Simulation summary

compound  symmetry  system  method  result  expt.
half-Heusler CuMgSb  F-43m  -  r2SCAN+rVV10  net magnetization 0.00 μB per atom  -
NaGeBO4  I-4  -  r2SCAN meta-GGA  shear modulus 50 GPa; elastic modulus 129 GPa  -
Ni2ScSi3  I4/mmm  -  r2SCAN meta-GGA  bulk modulus 150 GPa  -
Sc2OsAu  Fm-3m  (110) surface  r2SCAN meta-GGA  workfunction 3.97 eV  -
SiAs4Te8  F-43m  -  r2SCAN+rVV10  enthalpy of formation 0.01 eV/atom  -
AgPt2Se3  P-3m1  -  r2SCAN+rVV10  theoretical density 10.00 g cm⁻³; E_hull (compound itself excluded from the hull) -13 meV per atom; cohesive energy of the solid 4.28 eV/atom  -
Co3Fe2Mn  P4/mmm  -  DFT (PBEsol)  enthalpy of formation 0.01 eV/atom  -
Cu2Pt3Ti  Cmmm  -  r2SCAN meta-GGA  theoretical density 15.06 g cm⁻³; E_hull (compound itself excluded from the hull) 16 meV per atom; cohesive energy of the solid 5.54 eV/atom; total DOS at the Fermi energy 0.38 per eV per atom  -
wurtz-stannite MgCu2SiSe4  -  -  r2SCANh  V/N 22.0 Å³ per atom  volume 21.98 Å³/atom (293 K, diffraction)
Lu2O3  Ia-3  -  HSE06 hybrid DFT  calculated direct gap Eg^dir 5.36 eV  band gap 5.5 eV (optical edge)
RhMnTi2  Fm-3m  (110) facet, no spin  r2SCAN meta-GGA  workfunction 4.48 eV  -
BaTiN2  P4/nmm  -  AFQMC on cohesion (with the RPA's size correction)  E_coh (AFQMC) 5.437 eV/atom; correlation fraction of the cohesive energy (E_coh^corr/E_coh) 54 %  -